crystal & space group & system & experiment & theory & remark & calculated electronic band gap [eV] \\
\hline
ordered Hf₀.₉₃₇₅Zr₀.₀₆₂₅O₂ & P1, #1 & - & - & HSE & - & 5.63 \\
Ba₄TbO(BO₃)₃ & Cm, #8 & - & - & HSE & 4f levels left out & 5.48 \\
Ag₂BeSnTe₄ & I-42m, #121 & - & - & HSE & - & 0.28 \\
zinc hexathiohypodiphosphate & R-3, #148 & - & Zn2P2S6 (C2/m): band gap 3.5 eV & G0W0 with spin-orbit coupling & - & 3.54 \\
La₂Mn₆Rh₇WO₂₄ & P-1, #2 & - & - & HSE & - & 0.87 \\
MoSb₂O₆ & Fmm2, #42 & - & - & HSE & - & 3.00 \\
CuZn3AlS5 & P1 & - & - & HSE & - & 3.14 \\
InGa15As12P4 & R3m & - & - & r²SCANh & - & 1.70 \\
Zn2AlO2N & Pca21 & - & - & HSE & - & 3.07 \\
Sm₂MgSe₄ & Fd-3m, #227 & - & - & HSE & 4f levels left out & 1.93 \\
PdHf14ZrO32 & P1 & - & - & r²SCAN & - & 2.15 \\
PbGe4O9 & P321 & - & - & HSE & - & 5.11 \\
chalcopyrite ZnSnP2 & I-42d & - & band gap 1.6 eV (chalcopyrite, direct, approximate value) & HSE & - & 1.69 \\
Bi₁₂In₂₀TeSe₄₇ & P1, #1 & - & - & HSEsol & - & 1.81 \\
ordered Mg₀.₈Cd₀.₂S & P3m1, #156 & - & - & DD-RSH-CAM with spin-orbit coupling & - & 4.21 \\
U2Pt2In & P4/mbm & - & band gap 0 eV (U3Si2 type, a metal, no gap) & r²SCAN & - & 0.00 \\
Be₈Ge₈BiAs₃P₁₂ & C2, #5 & start: r²SCAN & - & GW (G₀W₀@r²SCAN) & - & 1.38 \\
β-trisilicon tetranitride & P6₃/m, #176 & start: r²SCAN & Si3N4 (amorphous): band gap 5.0 eV (stoichiometric) & GW (G₀W₀@r²SCAN) & - & 6.74 \\
Na₂AuSb & Cmcm, #63 & - & - & r²SCAN+rVV10 & - & 0.52 \\
CaCd₂Sb₂ & P-3m1, #164 & - & - & HSE & - & 0.73 \\
Sr₂ThO₄ & Pbam, #55 & - & - & HSE & - & 4.90 \\
Au7CdAl2 & I4/mmm & - & - & r²SCAN & - & 0.00 \\
In₃SbO₇ & Cmcm, #63 & - & - & HSE & - & 2.34 \\
MgHg₂CdSe₄ & I-42m, #121 & - & - & G0W0 with spin-orbit coupling & - & 1.21 \\